First-principles data

Formula & Symmetry & Case & Theory & Remark & Result & experiment \\
\hline
ZnIn & P-6m2 & - & CHGNet 0.3.0 (machine-learned potential) & without LO-TO splitting & maximum zone-center phonon frequency (no LO-TO splitting) 118 cm-1 & - \\
Al$_{2}$Ga$_{2}$PAs$_{3}$ & No. 115 & - & SCAN & - & volume 22 Å3/atom & - \\
Ti2HfCN2 & Imm2 & +0.5% uniaxial strain along [100] & LDA (VWN) & - & mean density of states in a window of roughly ±0.2 eV centred on E$_{F}$ 0.364 states/eV per atom & - \\
NiLa$_{2}$SiTe$_{6}$ & No. 123 & - & PET-OMat-S (machine-learned potential) & without LO-TO splitting & maximum zone-center phonon frequency (no LO-TO splitting) 249 cm-1 & - \\
Pd$_{3}$Ta & No. 221 & - & DFT (r2SCAN) & - & minimum optical phonon frequency ω$_{min}$ at the Γ point (imaginary modes negative) 105.1 cm-1 & - \\
delta-HAlO$_{2}$ & No. 31 & - & DFT-PBE & without LO-TO splitting & maximum zone-center phonon frequency (no LO-TO splitting) 2506 cm-1 & HAlO2 (boehmite, orthorhombic, Cmc21): highest zone-centre phonon 3290 cm⁻¹ (powder, 300 K, FTIR) \\
InTe & No. 160 & - & DFT-PBE & doubtful: it includes the strain energy of another functional's geometry & formation energy per atom -0.3 eV per atom & InTe (I4/mcm): formation enthalpy -71.2 kJ/mol, or -0.369 eV/atom (298.15 K, direct synthesis in a calorimetric bomb) \\
HgNiGe$_{4}$ & No. 123 & at 6 GPa & DFT-PBEsol & - & mean density of states in a window of roughly ±0.2 eV centred on E$_{F}$ 0.503 states/eV per atom & - \\
PtTi$_{2}$ZrSi$_{4}$ & No. 6 & -1% biaxial strain in the (001) plane & PET-OMat-S (machine-learned potential) & - & volume 16 Å3/atom & - \\
MnMg$_{14}$LiO$_{16}$ & No. 123 & - & DFT-PBE & - & mean density of states in a window of roughly ±0.4 eV centred on E$_{F}$ 0.053 states/eV per atom; spin polarization near the Fermi level 99.67 %; maximum atom-resolved spin moment 3.925 Bohr magnetons & - \\
HfTiMg$_{2}$O$_{6}$ & No. 146 & on the lattice of Mg2TiGeO6 & DFT-PBEsol & - & mean distance to the closest neighbouring atom 1.925 Å; mean bond length between the Hf site and its 6 nearest neighbours 2.058 Å & - \\
Sn$_{3}$C$_{2}$Ge & No. 156 & - & DFT-PBE & - & volume 21 Å3/atom & - \\
GaZnFe$_{6}$ & No. 10 & - & MACE-MPA-0 (machine-learned potential) & without LO-TO splitting & maximum zone-center phonon frequency (no LO-TO splitting) 259 cm-1 & - \\
MnFeCo2 & Imm2 & +2.4% biaxial strain in the (001) plane & DFT-PBEsol & - & volume 11 Å3/atom & - \\
GaAlAsP & No. 25 & -2.4% biaxial strain in the (010) plane & DFT-PBE & - & volume 21 Å3/atom & - \\
Mo$_{3}$TaS$_{8}$ & - & nanosheet & DFT (r2SCAN) & - & workfunction 6.0 eV & - \\
LiAuIn2Se4 & I-4 & - & HSE06@PBE & - & calculated smallest valence-to-conduction band gap at the same k-point 1.051 eV & - \\
Pt$_{2}$CoSi$_{6}$ & No. 139 & - & PET-OMat-S (machine-learned potential) & - & compression modulus 149 GPa & - \\
Ir$_{4}$ZnMgO$_{8}$ & No. 216 & - & DFT-PBEsol & - & mass per unit volume 10.20 g cm⁻³; mean distance to the closest neighbouring atom 2.046 Å & - \\
Ge$_{3}$S$_{2}$Se & No. 164 & - & DFT (r2SCAN) & - & minimum optical phonon frequency ω$_{min}$ at the Γ point (imaginary modes negative) -142.2 cm-1 & - \\
ZrSiO$_{4}$ & No. 216 & - & DFT (r2SCAN) & doubtful: it includes the strain energy of another functional's geometry & formation energy per atom -3.2 eV per atom & ZrSiO4 (phase not stated): formation enthalpy -2033.4 kJ/mol, or -3.5125 eV/atom (298 K) \\
NaCl-type YbSe & - & - & SevenNet-0 (machine-learned potential) & - & volume 26 Å3/atom & volume 22.67 Å³/atom (diffraction) \\
hcp Al & No. 194 & - & PET-OMAD-S (machine-learned potential) & - & single-crystal elastic constant C44 9.44 GPa; ν$_{H}$ 0.384; longitudinal sound speed in the polycrystalline material 6.156 km s⁻¹; S-wave velocity of the polycrystalline material 2.675 km s⁻¹; Debye temperature from elastic constants 354.9 K & Al (Fm-3m): transverse speed of sound 3040 m/s (298 K, rolled); Al (phase not stated): Poisson's ratio 0.34 (polycrystal, 73 K, annealed), longitudinal speed of sound 6.42 km/s (298 K, orientation average), Debye temperature 428 K (mostly from low-temperature calorimetry) \\
SnCoAg$_{2}$O$_{4}$ & No. 12 & spins ferromagnetic & PW91+U & - & magnetic moment per atom 0.4 Bohr magnetons per atom & - \\